We ran HSE06+D3(BJ) on BiSbAlS4Br (space group Cm) and found that its V/N is 22.0 Å3/atom.
We ran PET-OMat-S (machine-learned potential) on ordered Zn0.5Hg0.5BiAs (space group No. 6) and found that its V/N is 26.7 Å3/atom.
When ScNiCu (space group Cmcm) is calculated with r2SCAN, the V/N is 14.5 Å3/atom.
We ran PBEsol on LiYTe2 (space group No. 156) and found that its V/N is 30.2 Å3/atom.
As measured, ScRh3 (Pm-3m) has a volume of 14.93 Å³/atom (diffraction). When ScRh3 (space group No. 194) is calculated with HSE06, the V/N is 14.7 Å3/atom.
When Ge3Sb2S6 (space group No. 160) is calculated with rVV10, the V/N is 23.6 Å3/atom.
In the lab, SiSe2 (Ibam) shows a volume of 28.28 Å³/atom (diffraction). We ran r2SCAN on SiSe2 (space group No. 122) and found that its V/N is 26.4 Å3/atom.
We ran r2SCAN+D3(BJ)+SOC on Ga4NP2Sb (space group Pmm2) and found that its V/N is 19.3 Å3/atom.
When AlVO4 (space group F-43m) (+1% biaxial strain in the (001) plane) is calculated with CHGNet 0.3.0 (machine-learned potential), the V/N is 21.8 Å3/atom.
When ordered Ga0.75Al0.25Sb (space group No. 38) is calculated with HSEsol, the V/N is 28.2 Å3/atom.
We ran rVV10 on NbS2 (space group R-3m) and found that its V/N is 20.4 Å3/atom.
We ran PET-OMAD-S (machine-learned potential) on In5N2PAs2 (space group No. 160) (biaxially strained by +0.8% in the (0001) plane) and found that its V/N is 22.4 Å3/atom.